Within HISS, germanium ditelluride [P-3m1, #164] is found to have a theoretical bandgap of 0.0 eV. Experimentally, GeTe2 (amorphous) has an optical gap of 0.85 eV (film, as-deposited by vacuum evaporation, Tauc plot).
Within DFT (LDA), ordered Ba₀.₅Sr₀.₂₅Ca₀.₂₅CO₃ [Pm, #6] is found to have a theoretical bandgap of 4.5 eV.
Within DFT-HSE06, half-Heusler NbIrGe [F-43m, #216] is found to have a theoretical bandgap of 1.3 eV.
Within DFT-r2SCAN, Cl5 Co1 F1 Sn1 [P1, #1] is found to have a theoretical bandgap of 1.6 eV.
Within DFT-r2SCAN, AlB2-type magnesium diboride (shear strain of +3% between the [1-100] and [11-20] directions) is found to have a theoretical bandgap of 0.0 eV. Experimentally, unstrained MgB2 (P6/mmm) has a band gap of 0 eV (a metal, no gap).
Within LMBJ, wurtzite beryllia [P6₃mc, #186] (shear strain of +3.6% between the [11-20] and [0001] directions) is found to have a theoretical bandgap of 9.7 eV. Measurements on unstrained BeO (P63mc) find a band gap of 10.6 eV.
K2 S4 Sn1 Th1 [P2/m, #10] (with the lattice vectors of Rb₂ThSnS₄) was studied in MGGAC, where its theoretical bandgap equals 1.9 eV.
C1 Si4 [Imma, #74] was studied in DFT-HSE06, where its theoretical bandgap equals 0.0 eV. When Si0.8C0.2 (alloy, amorphous) is measured, the band gap is 2.0 eV (film, plasma-deposited from SiH4 and C2H4).
ordered CaCdSi₀.₅Ge₀.₅ [Imma, #74] was studied in DFT (LDA), where its theoretical bandgap equals 0.0 eV.
Within DFT-HSE06, Be1 Cd3 Se4 [P-43m, #215] is found to have a theoretical bandgap of 2.1 eV.
Ga3 N4 Y1 [Pmm2, #25] was studied in TPSSh, where its theoretical bandgap equals 2.1 eV.
Au1 Ca1 P1 [Amm2, #38] was studied in TM, where its theoretical bandgap equals 0.0 eV.
As1 O8 Sb1 V2 [P2, #3] was studied in WC, where its theoretical bandgap equals 2.2 eV.
Al2 Se2 Te1 [I4₁md, #109] (ε = -4.5% along [100], all other strain components zero) was studied in PBE0, where its theoretical bandgap equals 3.8 eV.
In6 Ir1 [P4/mmm, #123] (+3% (110) biaxial strain) was studied in AM05, where its theoretical bandgap equals 0.0 eV.
Hg1 Se1 Sn1 Te1 [P-6m2, #187] was studied in HISS, where its theoretical bandgap equals 0.0 eV.
ordered Mg₀.₂₅Cd₀.₅Zn₀.₂₅Te [I-4, #82] was studied in HISS+SOC, where its theoretical bandgap equals 2.1 eV.
Within GW (G0W0@r2SCAN), ordered BiTa₀.₅Nb₀.₅O₄ [P2, #3] is found to have a theoretical bandgap of 3.4 eV.
Ba1 Cd1 Li2 Sb2 [C2/m, #12] was studied in HSEsol+SOC (remark: doubtful: this method may have relaxed the cell to another structure than the given one), where its theoretical bandgap equals 0.0 eV.
Within DD-r2SCANH, As1 Cu1 O4 Pb1 [P-1, #2] (+1.5% (001) biaxial strain) is found to have a theoretical bandgap of 4.0 eV.
Within r2SCAN+rVV10, Mo1 Si2 Ti3 [P4/mmm, #123] is found to have a theoretical bandgap of 0.0 eV.
cubic perovskite CsCaBr3 [Pm-3m] (+1% uniaxial strain along [001], other dimensions held) was studied in DFT-PBEsol, where its theoretical bandgap equals 4.4 eV.
Within MS1, Ba2 Bi1 Nb1 O6 [R-3, #148] is found to have a theoretical bandgap of 2.3 eV. As measured, Ba2 Bi1 Nb1 O6 (double perovskite, R-3) has a band gap of 2.8 eV (film, 300 K, UV-vis-NIR absorption).
Within DFT-HSE06, N2 Y3 [R-3m, #166] (with the lattice vectors of Sc₃N₂) is found to have a theoretical bandgap of 0.0 eV.